C15 YIr2 [Fd-3m] by PBEsol => density 14.94 g/cm³, mean distance to the nearest neighbour 2.802 Å, lattice constant a 7.494 Å, mean distance from the Y site to its 16 nearest neighbours 3.141 Å [expt.: a = 7.5 Å (diffraction)]
GaIn$_5$P$_5$As [P3m1, no. 156] by MACE-MPA-0 (machine-learned potential) => lowest optical phonon at the zone centre (negative if imaginary) 32.09 cm⁻¹
BaZnGa [P63/mmc] by PBEsol => density of states within about 0.2 eV of the Fermi level 0.876 states/eV per atom, shear modulus (Hill average) 14.40 GPa, Young's modulus (Hill average) 38.38 GPa, elastic constant C11 62.76 GPa, elastic constant C12 37.22 GPa, elastic constant C13 22.41 GPa
HSbS$_2$ [C2/m, no. 12], +2.4% isotropic strain within the (010) plane by PBEsol+D3(BJ) => energy relative to the unstrained cell 4.018 meV/atom, mean in-plane stress, positive in tension 1.322 GPa
Au$_3$Si [Pm$\bar{3}$m, no. 221] by r2SCAN => density of states within about 0.2 eV of the Fermi level 0.340 states/eV per atom, mean Fermi velocity 8.807 10⁵ m/s, Drude plasma energy (mean over directions) 6.776 eV, resistivity times mean free path, ρλ (mean over directions) 10.33 10⁻¹⁶ Ω m²
PbSnSe2 [P4/mmm], +1.6% biaxial strain in the (001) plane, other dimensions held by BEEF-vdW => energy relative to the unstrained cell 5.284 meV/atom, mean in-plane stress, positive in tension 1.719 GPa
Al$_2$LuSi$_2$ [P$\bar{3}$m1, no. 164], -1.6% isotropic strain within the (0001) plane by r2SCAN => lattice constant a 4.097 Å, lattice constant c 6.475 Å, density 5.030 g/cm³, mean distance to the nearest neighbour 2.542 Å, shortest distance from Si to its first shell of neighbours 2.459 Å, longest distance from Si to its first shell of neighbours 2.525 Å
InHf$_2$C MAX phase [P6$_3$/mmc, no. 194], external pressure of 12 GPa by r2SCAN => resistivity from phonons at 300 K (in the basal plane) 8.085 μΩ cm, resistivity from phonons at 300 K (along c) 39.00 μΩ cm, electron-phonon coupling constant λ 0.165, electrons' mean free path at 300 K 17.12 nm [expt.: InHf2C (211 MAX phase, P63/mmc) at ambient pressure: resistivity = 55 μΩ cm (300 K); InHf2C (P63/mmc) at ambient pressure: resistivity = 19 μΩ cm (300 K)]
Cr$_3$Ge [Pm$\bar{3}$n, no. 223], -1% isotropic strain within the (001) plane by r2SCAN => density 8.195 g/cm³, mean distance to the nearest neighbour 2.323 Å, shortest distance from Cr to its first shell of neighbours 2.244 Å, longest distance from Cr to its first shell of neighbours 2.789 Å, strain normal to the (001) plane 0.580 % [expt.: unstrained Cr3Ge (cubic, Pm-3n): density = 7.28 g/cm³]
BiCdCs [P4/nmm, no. 129], sheared by +1.8% between the [100] and [001] axes by r2SCAN => mean distance to the nearest neighbour 3.324 Å, shortest distance from Cd to its first shell of neighbours 3.059 Å, longest distance from Cd to its first shell of neighbours 3.077 Å
Ba2CaSr3F6 [C2/m] by PET-MAD-S 1.6 (machine-learned potential) => bulk modulus 40 GPa
PtTe [R$\bar{3}$m, no. 166], -2.4% [1$\bar{1}$00] uniaxial strain by rVV10 (remark: without LO-TO splitting) => highest zone-center phonon 163 cm-1 [expt.: PtTe (R-3m): highest zone-centre phonon = 185.1 cm⁻¹ (film, Raman)]